First-principles data

- strontium plutonium ruthenium oxide (SrPuRuO6) (P-31c): r2SCAN+U mean atomic volume 15.1 Å3/atom
- ZrRhIrZn (F-43m): DFT-r2SCAN mean atomic volume 15.5 Å3/atom
- Sc4Cu3Ag intermetallic (Pmmm): DFT-r2SCAN mean atomic volume 17.7 Å3/atom
- TiNbAs2 (P-3m1): DFT-r2SCAN mean atomic volume 17.8 Å3/atom
- Cu2Mg2(PO4)2(OH)2·5H2O (C2/c): r2SCAN+U+rVV10 mean atomic volume 8.7 Å3/atom; vs experimental value: volume = 8.86 Å³/atom (diffraction)
- SrAs2O4 (C2): r2SCAN+rVV10 mean atomic volume 17.6 Å3/atom
- calcium lanthanum zirconium arsenide (CaLa2ZrAs4) (P2/m): r2SCAN+rVV10 mean atomic volume 25.9 Å3/atom
- RhCuZnGa (Pmmm): DFT-r2SCAN mean atomic volume 13.1 Å3/atom
- La2ScPt4Al3 intermetallic (P-4m2): DFT-r2SCAN mean atomic volume 20.3 Å3/atom
- K3PaGe2O8 (P-3m1): DFT-r2SCAN mean atomic volume 16.3 Å3/atom
- C12H26Cl2N2O4Pd (P-1): r2SCAN+rVV10 mean atomic volume 8.2 Å3/atom; vs experimental value: volume = 8.47 Å³/atom (100 K, diffraction)
- zirconium palladium silicide (ZrPdSi) (Pnma): DFT-r2SCAN mean atomic volume 16.4 Å3/atom